Calculated properties

| Compound | Symmetry | Case | Theory | Calculated band gap [eV] | lab value |
|---|---|---|---|---|---|
| GaSF | R3m, no. 160 | nanosheet, 2 ML | r2SCAN+D3(BJ) | 0.86 | - |
| Ca4Rb2KCsAs4 | I4mm, no. 107 | - | AM05 | 1.36 | - |
| NiAuIn4 | P4/mmm | (101) surface, 11.0 Å film | HSE12 | 0.00 | - |
| Ni2Fe(001) slab | Cmcm, no. 63 | thickness t = 7.0 Å | HSE06 | 0.00 | - |
| SnAl2Ba3O9 | P-3m1, no. 164 | - | MS-B86bl | 0.00 | - |
| Cu2ScMg(10-10) slab | P63/mmc, no. 194 | thickness t = 7.6 Å | HSE06 | 0.00 | - |
| Mo2Ru5Cu | Amm2 | - | PBEsol | 0.00 | - |
| In5PAs4 | Imm2, no. 44 | - | GW (G₀W₀@r2SCAN) | 0.53 | - |
| ZnSrAsF | - | thin film exposing the (100) face, around 8 Å in thickness | HSEsol | 1.73 | - |
| Zn3MgS4(010) slab | Cm, no. 8 | thickness t = 9.6 Å | HSE06 | 3.85 | Zn0.75Mg0.25S (alloy, P63mc): band gap = 3.95 eV (film, 300 K, optical transmission) |
| BeCs4P2 | R-3m, no. 166 | - | HSE06 | 1.67 | - |
| Ca5BaAs6 | Amm2, no. 38 | - | HSE06 | 0.37 | - |